Within r²SCAN, MgScPtRh (F-43m) is found to have a cell volume per atom of 16.0 Å^3/atom.
Within PBEsol, orthorhombic gadolinium scandate (Pnma, orthorhombic) (uniaxial strain ∥ [001]: -1%) is found to have a cell volume per atom of 12.3 Å^3/atom. In the lab, unstrained GdScO3 (Pnma) shows a volume of 12.47 Å³/atom (diffraction).
Within BEEF-vdW, tetragonal MgAgZn2 (I4/mmm, tetragonal) (remark: without LO-TO splitting) is found to have a highest Γ-point phonon frequency of 224 1/cm.
Within HSE06, TiRhIr2Al8 (P4/mmm) (remark: doubtful: it includes the strain energy of another functional's geometry) is found to have a formation energy of -0.61 eV per atom.